HfWV2O8 [Cmmm] (spins ferromagnetic) was studied in DFT-LDA, where its computed band gap equals 0.0 eV.
Within GGA-PBEsol, SrCd3F8 [Pm-3m] (at 8 GPa) is found to have a lattice constant a of 5.366 Å, a density of 6.200 g/cm³, a mean distance to the nearest neighbour of 2.310 Å, a shortest distance from F to its first shell of neighbours of 2.303 Å, a longest distance from F to its first shell of neighbours of 2.755 Å and a change in volume of -6.616 %.
Within HSE06@PBE, HfO₈Si₂Sn [Pm] is found to have a computed band gap of 4.3 eV.
Within BLYP, PtFe [Pm-3m] (remark: not the ground state) is found to have a density of states within about 0.2 eV of the Fermi level of 1.440 states/eV per atom, a mean Fermi velocity of 3.082 10⁵ m/s, a spin polarisation near the Fermi level of -78.99 % and a largest spin moment on one atom of 3.110 μB. Experimentally, PtFe (P4/mmm) has an ordered moment of 2.8 μB (for Fe).
Ge₃O₉TiZr₂ [Amm2] was studied in GGA-PBEsol, where its volume equals 13 Å³ per atom.
Nb₂Se₃ [P2₁/m] was studied in GFN1-xTB (tight binding), where its volume equals 18 Å³ per atom. Experiment gives it a volume of 20.02 Å³/atom (diffraction).
Within SevenNet-0 (machine-learned potential), AuPd₅Sn₂ [Amm2] (at 12 GPa) is found to have a volume of 16 Å³ per atom.
Within optB86b-vdW, antiperovskite Ca₃OSn (-1.5% biaxial strain in the (001) plane) is found to have a computed band gap of 0.0 eV.